Simulation summary

Compound, Space group, System, observed, Method, Remark, Result
indium mononitride (InN), -, -, "nanoindentation hardness = 8.8 GPa (295 K, nanoindentation on the basal faces), Debye temperature = 660 K (calorimetric, fit over narrow temperature range, heat capacity Debye fit); InN (P63mc): C44 = 55 GPa (film, grazing-incidence inelastic x-ray scattering)", r2SCAN meta-GGA, -, elastic stiffness constant C44 50.90 GPa; Poisson's ratio (Hill) 0.320; estimated Vickers hardness (empirical correlation) 8.604 GPa; polycrystalline P-wave velocity 5.612 km s⁻¹; transverse acoustic velocity v_T in polycrystalline form 2.887 km s⁻¹; Debye temperature (elastic) 384.8 K
HgZnBiI, P3m1, -, -, PET-MAD-S 1.6+D3(BJ) (machine-learned potential), -, elastic stiffness constant C44 10.78 GPa
Mo4N6TiZr, P3m1, -, -, MACE-MPA-0 (machine-learned potential), -, elastic stiffness constant C44 147.4 GPa
Al2AsSb, P3m1, -, -, PET-OMat-S+D3(BJ) (machine-learned potential), -, elastic stiffness constant C44 26.15 GPa; Poisson's ratio (Hill) 0.282; estimated Vickers hardness (empirical correlation) 4.753 GPa; polycrystalline P-wave velocity 5.081 km s⁻¹; transverse acoustic velocity v_T in polycrystalline form 2.797 km s⁻¹; Debye temperature (elastic) 313.9 K
Co5Ni4Pt, P3m1, -, -, PET-OMat-S (machine-learned potential), -, elastic stiffness constant C44 70.70 GPa; Poisson's ratio (Hill) 0.298; polycrystalline P-wave velocity 5.492 km s⁻¹; transverse acoustic velocity v_T in polycrystalline form 2.947 km s⁻¹; Debye temperature (elastic) 434.1 K
NaLaTi2O6, P4/mmm, -, -, MACE-MPA-0 (machine-learned potential), -, elastic stiffness constant C44 86.46 GPa
Ge5SSe4, R-3m, -, -, PET-OMat-S (machine-learned potential), -, elastic stiffness constant C44 50.19 GPa
B2 AuMg, Pm-3m, -, -, GGA-PBEsol, -, elastic stiffness constant C44 58.93 GPa; Poisson's ratio (Hill) 0.341; polycrystalline P-wave velocity 3.610 km s⁻¹; transverse acoustic velocity v_T in polycrystalline form 1.775 km s⁻¹; Debye temperature (elastic) 229.7 K
hcp Pt, P63/mmc, -, "Pt (Fm-3m): Poisson's ratio = 0.39, transverse speed of sound = 1.72 km/s; Pt (fcc, Fm-3m): longitudinal speed of sound = 4080 m/s (293 K), Debye temperature = 220 K", MEAM (force field), -, elastic stiffness constant C44 67.00 GPa; Poisson's ratio (Hill) 0.380; polycrystalline P-wave velocity 4.245 km s⁻¹; transverse acoustic velocity v_T in polycrystalline form 1.869 km s⁻¹; Debye temperature (elastic) 254.4 K
B1 scandium monosulphide, -, -, -, DFT-LDA, -, elastic stiffness constant C44 39.15 GPa; Poisson's ratio (Hill) 0.273; polycrystalline P-wave velocity 7.402 km s⁻¹; transverse acoustic velocity v_T in polycrystalline form 4.136 km s⁻¹; Debye temperature (elastic) 538.2 K
AgAl4Cu, P4/mmm, -, -, SevenNet-l3i5 (machine-learned potential), -, elastic stiffness constant C44 31.43 GPa; Poisson's ratio (Hill) 0.357; polycrystalline P-wave velocity 5.280 km s⁻¹; transverse acoustic velocity v_T in polycrystalline form 2.487 km s⁻¹; Debye temperature (elastic) 318.6 K
elemental tin (Sn), P63/mmc, -, "Sn (I41/amd): Poisson's ratio = 0.34 (298 K), Vickers hardness = 0.0706 GPa (polycrystal, 99.8% Sn, cast), longitudinal speed of sound = 3.32 km/s (298 K), transverse speed of sound = 1594 m/s (293 K); Sn (phase not stated): Debye temperature = 195 K (calorimetric, low-temperature limit)", PET-OMAD-S (machine-learned potential), -, elastic stiffness constant C44 15.49 GPa; Poisson's ratio (Hill) 0.316; estimated Vickers hardness (empirical correlation) 2.616 GPa; polycrystalline P-wave velocity 3.373 km s⁻¹; transverse acoustic velocity v_T in polycrystalline form 1.749 km s⁻¹; Debye temperature (elastic) 178.5 K
NbO6Sr2Ti, P4/mmm, -, -, MACE-MPA-0 (machine-learned potential), -, elastic stiffness constant C44 76.34 GPa
TiNb2CN2, P-3m1, -, -, MACE-MPA-0 (machine-learned potential), -, elastic stiffness constant C44 172.3 GPa; Poisson's ratio (Hill) 0.301; polycrystalline P-wave velocity 8.182 km s⁻¹; transverse acoustic velocity v_T in polycrystalline form 4.368 km s⁻¹; Debye temperature (elastic) 661.3 K
wurtzite gallium monophosphide, -, lattice parameters set to AlP values, -, GFN1-xTB (tight binding), -, elastic stiffness constant C44 31.76 GPa
B2 CdSc, Pm-3m, -, -, RPBE, -, elastic stiffness constant C44 56.53 GPa; Poisson's ratio (Hill) 0.275; polycrystalline P-wave velocity 4.374 km s⁻¹; transverse acoustic velocity v_T in polycrystalline form 2.436 km s⁻¹; Debye temperature (elastic) 284.6 K
AlBa2O6Sb, P4/mmm, -, -, GGA-PBE, doubtful, elastic stiffness constant C44 115.9 GPa; Poisson's ratio (Hill) 0.209; polycrystalline P-wave velocity 6.394 km s⁻¹; transverse acoustic velocity v_T in polycrystalline form 3.877 km s⁻¹; Debye temperature (elastic) 537.5 K
Hg4S3Se, P3m1, -, -, GGA-PBEsol, doubtful, elastic stiffness constant C44 12.96 GPa; Poisson's ratio (Hill) 0.382; polycrystalline P-wave velocity 3.154 km s⁻¹; transverse acoustic velocity v_T in polycrystalline form 1.378 km s⁻¹; Debye temperature (elastic) 156.0 K
Au5Ag2, R-3m, -, -, EAM (force field), -, elastic stiffness constant C44 25.85 GPa; Poisson's ratio (Hill) 0.402; polycrystalline P-wave velocity 3.337 km s⁻¹; transverse acoustic velocity v_T in polycrystalline form 1.352 km s⁻¹; Debye temperature (elastic) 177.7 K
RbLaZr2O6, P4/mmm, -, -, SevenNet-l3i5 (machine-learned potential), -, elastic stiffness constant C44 63.48 GPa; Poisson's ratio (Hill) 0.279; polycrystalline P-wave velocity 6.766 km s⁻¹; transverse acoustic velocity v_T in polycrystalline form 3.747 km s⁻¹; Debye temperature (elastic) 506.9 K
AuPt3, Pm-3m, -, -, r2SCAN meta-GGA, -, elastic stiffness constant C44 68.64 GPa; Poisson's ratio (Hill) 0.395; polycrystalline P-wave velocity 3.875 km s⁻¹; transverse acoustic velocity v_T in polycrystalline form 1.614 km s⁻¹; Debye temperature (elastic) 215.9 K
GaH6LiPd, P-31c, -, -, PET-MAD-S 1.6 (machine-learned potential), -, elastic stiffness constant C44 38.88 GPa; Poisson's ratio (Hill) 0.286; polycrystalline P-wave velocity 4.882 km s⁻¹; transverse acoustic velocity v_T in polycrystalline form 2.674 km s⁻¹; Debye temperature (elastic) 432.7 K
N2VZr, P-6m2, -, -, SevenNet-0 (machine-learned potential), -, elastic stiffness constant C44 69.19 GPa; Poisson's ratio (Hill) 0.349; polycrystalline P-wave velocity 7.619 km s⁻¹; transverse acoustic velocity v_T in polycrystalline form 3.671 km s⁻¹; Debye temperature (elastic) 561.6 K
Hg2STe, P3m1, -, -, r2SCAN meta-GGA, -, elastic stiffness constant C44 9.10 GPa; Poisson's ratio (Hill) 0.386; polycrystalline P-wave velocity 2.849 km s⁻¹; transverse acoustic velocity v_T in polycrystalline form 1.228 km s⁻¹; Debye temperature (elastic) 131.8 K